Computed values

wurtzite BeO (space group P63mc) was studied in PBEsol, where its V/N equals 7 Å³ per atom. As measured, BeO (P63mc) has a volume of 6.90 Å³/atom (diffraction).
Sr₃Zn₆Sb₅As (space group No. 157) was studied in PW91, where its V/N equals 27 Å³ per atom.
Within GFN1-xTB (tight binding), GeCSi₃ (space group No. 8) is found to have a V/N of 18 Å³ per atom.
rock-salt VC was studied in PBEsol, where its V/N equals 9 Å³ per atom. In experiments on VC (Fm-3m), the volume is 9.14 Å³/atom (diffraction).
Within LDA, SrBiO₂Br (space group No. 63) is found to have a V/N of 20 Å³ per atom. In experiments on it, the volume is 20.88 Å³/atom (diffraction).
CaZrGa₂Pb₂ intermetallic (space group No. 38) was studied in PBE, where its V/N equals 25 Å³ per atom.
β-Y₂Si₂O₇ was studied in r²SCAN+rVV10, where its V/N equals 13 Å³ per atom. Measurements on it find a volume of 12.92 Å³/atom (280 K, diffraction).
Within MACE-MPA-0 (machine-learned potential), cesium lithium gallium chloride (Cs₂LiGaCl₆) (space group No. 166) is found to have a V/N of 28 Å³ per atom.
Within PBE, In₃Al₂GaP₅As (space group No. 1) is found to have a V/N of 24 Å³ per atom.
LaYO₂I₂ (space group No. 74) was studied in r²SCAN+D3(BJ), where its V/N equals 25 Å³ per atom.
Within PET-OMat-S (machine-learned potential), Zr₂GeSi₃N₈ (space group No. 166) is found to have a V/N of 11 Å³ per atom.
Within PBEsol, scheelite ZrGeO₄ is found to have a V/N of 10 Å³ per atom. When it is measured, the volume is 10.41 Å³/atom (diffraction).
Within r²SCAN, AlB2-type ScB₂ is found to have a V/N of 10 Å³ per atom. As measured, it has a volume of 10.08 Å³/atom (diffraction).
Within MACE-MPA-0 (machine-learned potential), zirconium oxide (ZrO₂) (space group No. 137) is found to have a V/N of 12 Å³ per atom. In experiments on ZrO2 (P42/nmc), the volume is 11.16 Å³/atom (diffraction).
Within PBEsol, Co (space group Fm-3m) is found to have a V/N of 10 Å³ per atom. In the lab, Co (Fm-3m) shows a volume of 11.13 Å³/atom (diffraction).
Within PBE, Cd2AlCr3S8 (space group R-3m) is found to have a V/N of 20 Å³ per atom.